First-principles data

Crystal	Space group	System	Functional	Computed energy band gap [eV]	experiment
ZrN	P6₃/mmc	(10-10) surface, d_slab = 5.5 Å	rev-vdW-DF2	0.0	bulk ZrN (Fm-3m): band gap 0 eV (a metal, no gap)
rock-salt SnTe	Fm-3m	-	LDA (VWN)	0.0	band gap 0.18 eV (rock salt)
CdSe	-	(110)-oriented film, thickness of about 9 Å, with substitution of the outermost Se by Te	HSE06@PBE	2.0	-
InAlAsSb	R3m	-	HSEsol	0.7	-
Ti₂GeSi₃	C2	(100) surface, d_slab = 6.4 Å	PBE	0.0	-
WMoSe₄	C2/m	freestanding sheet, 1 layer thick	PBE+D3(BJ)	1.5	Mo0.5W0.5Se2 (monolayer, P63/mmc): optical gap 1.65 eV (monolayer, 12 K, photoluminescence)
AlGaN2	P3m1	(11-20) surface, 6.3 Å film	PBEsol	2.3	-
ScInO₃	R-3	(0001) surface, d_slab = 4.8 Å	HSEsol	3.5	-